First-principles data

- Ba2SnTaO6 in P4/mmm: PBE electronic density of states near the Fermi level (within about 0.2 eV) 0.097 states/eV per atom
- HfNbO4 in P-4m2, +1.5% uniaxial strain along [100]: PBEsol unit cell dimension c 5.030 Å, ρ 8.761 g cm⁻³, average nearest-neighbor distance ⟨dNN⟩ 2.048 Å, shortest Hf nearest-neighbour distance 2.054 Å, first-shell Hf bond distance (max.) 2.070 Å, mean ε_trans -0.464 %
- InGaAs2 in Cm, +1.6% uniaxial strain along [010]: LDA (remark: doubtful: the gap is so narrow that the bands may be crossed or inverted) calculated Eg 0.02 eV; vs lab value: Ga0.5In0.5As (alloy): band gap = 0.8 eV (polycrystal, 100 K, direct, n = 5e16 to 2.5e18 cm-3, photoconductivity)
- AgGaSSe in P1, P1 order with 67% unlike pairs: PET-OMAD-S (machine-learned potential) volume per atom 22.5 Å³ per atom
- rhombohedral perovskite potassium niobate: r²SCAN formation enthalpy -2.83 eV/atom; vs lab value: KNbO3 (orthorhombic perovskite, Amm2): formation enthalpy = -1336 kJ/mol (powder, 298 K, oxide melt solution calorimetry with thermochemical cycle)
- GaAlAs2 in C222: PET-OMAD-S (machine-learned potential) volume per atom 22.8 Å³ per atom
- Zn2SnSiO6 in R3: rigid-ion Morse (force field) (remark: without LO-TO splitting) ω_max(Γ) 835 cm^-1
- wurtzite CdS in P63mc, -2.4% biaxial strain in the (0001) plane: PBE strain energy per atom 9.421 meV atom⁻¹, avg. in-plane stress (+ = tension) -2.249 GPa